Simulation summary

With DFT (PBEsol), we obtain for the potassium tin selenide K2Sn2Se5 in C2/c, no. 15 a volume of 29.8 Å³/atom.
Calculations on Tl2Ge2Br3I3 in Cm, no. 8 with PET-OMat-S (machine-learned potential) yield a volume of 44.1 Å³/atom.
With DFT (r2SCAN), we obtain for the titanium zirconium oxide TiZrO4 in Cmmm, no. 65 a volume of 11.6 Å³/atom.
Calculations on the beryllium magnesium zinc oxide Be2MgZn2O5 in Cm, no. 8 (-3% biaxial strain in the (001) plane) with CHGNet 0.3.0 (machine-learned potential) yield a volume of 9.7 Å³/atom.
With EAM (force field), we obtain for Co2AgCu3 intermetallic in Pm, no. 6 a volume of 12.7 Å³/atom.
With revPBE, we obtain for NaSnN in P63mc a volume of 18.4 Å³/atom. Experiment gives it a volume of 17.44 Å³/atom (220 K, diffraction).
Calculations on the titanium tantalum carbide TiTaC2 in R-3m, no. 166 (+2% uniaxial strain along [0001]) with PET-OMat-S (machine-learned potential) yield a volume of 10.9 Å³/atom.
Calculations on Al5GaN6 in P3m1 with DFT (PBEsol) yield a volume of 10.6 Å³/atom.
With PBE+D3(BJ), we obtain for zinc-blende cadmium(II) telluride in F-43m, no. 216 a volume of 35.0 Å³/atom. In the lab, it shows a volume of 34.01 Å³/atom (diffraction).
Calculations on YGe2NbO8 in I-4 with DFT (PBEsol) yield a volume of 10.5 Å³/atom.
With PBEsol+U, we obtain for the ruthenium vanadium oxide RuVO4 in Cmmm, no. 65 (-1% biaxial strain in the (001) plane) a volume of 9.9 Å³/atom.
With DFT (PBE), we obtain for In2AlP3 in P3m1 a volume of 24.5 Å³/atom.
With MACE-MPA-0 (machine-learned potential), we obtain for SnIn2ZrO6 in R32 a volume of 13.8 Å³/atom.
With rigid-ion Morse (force field), we obtain for Si3GeO8 in Cmmm a volume of 8.6 Å³/atom.
Calculations on the indium gallium aluminum phosphide InGa3Al2P6 in P3m1, no. 156 with TPSS yield a volume of 21.5 Å³/atom.
With r2SCAN+D3(BJ), we obtain for ZrSiP2I2 in Pm, no. 6 (at 0.5 GPa) a volume of 29.2 Å³/atom.
Calculations on the barium calcium titanium oxide BaCaTi2O6 in P4mm, no. 99 (+2% biaxial strain in the (001) plane) with DFT (PBE) yield a volume of 13.0 Å³/atom.
With DFT (PBE), we obtain for the calcium hafnium palladium phosphide CaHfPd4P4 in C2/m, no. 12 (+2% uniaxial strain along [010]) a volume of 16.9 Å³/atom.
Calculations on 4H-germanium carbide (+2% biaxial strain in the (0001) plane) with DFT (PBEsol) yield a volume of 12.3 Å³/atom.
Calculations on FeSi-type ruthenium monosilicide with PET-OMat-S (machine-learned potential) yield a volume of 13.3 Å³/atom.
With DFT (PBE), we obtain for the zirconium niobium titanium silicide ZrNb2TiSi4 in Pmm2, no. 25 (at 2.5 GPa) a volume of 15.9 Å³/atom.
With AM05, we obtain for SrAg5 intermetallic in P6/mmm, no. 191 a volume of 21.1 Å³/atom. Experimentally, SrAg5 (P6/mmm) has a volume of 21.47 Å³/atom (diffraction).
With Tersoff (force field), we obtain for GeSi3 in P3m1, no. 156 (+3% biaxial strain in the (0001) plane) a volume of 21.6 Å³/atom.
Calculations on rock-salt indium(II) telluride (at 2 GPa) with r2SCAN+D3(BJ) yield a volume of 28.4 Å³/atom. Experiment gives InTe (Fm-3m) at ambient pressure a volume of 29.22 Å³/atom (diffraction).
Calculations on Sc3InN4 in P-43m with PET-OMat-S (machine-learned potential) yield a volume of 15.0 Å³/atom.
Calculations on TaMo in Pm-3m (+0.5% biaxial strain in the (111) plane) with EAM (force field) yield a volume of 16.8 Å³/atom.
Calculations on Ni3Cu4 intermetallic in C2/m, no. 12 (+0.5% uniaxial strain along [010]) with MEAM (force field) yield a volume of 11.4 Å³/atom.
With GFN1-xTB (tight binding), we obtain for In5P4Sb in R3m, no. 160 (-1% biaxial strain in the (0001) plane) a volume of 27.6 Å³/atom.
With DFT (LDA), we obtain for Fe7Pd intermetallic in Im-3m, no. 229 a volume of 11.2 Å³/atom.
With DFT (PBEsol), we obtain for rock-salt hafnium(III) nitride (+1% biaxial strain in the (001) plane) a volume of 11.5 Å³/atom. Experimentally, unstrained HfN (Fm-3m) has a volume of 11.53 Å³/atom (diffraction).
Calculations on CuSn4 intermetallic in Ccce, no. 68 with DFT (PBEsol) yield a volume of 23.3 Å³/atom.
With DFT (PBE), we obtain for niobium diarsenide in C2/m, no. 12 a volume of 18.5 Å³/atom. Experimentally, it has a volume of 18.01 Å³/atom (295 K, diffraction).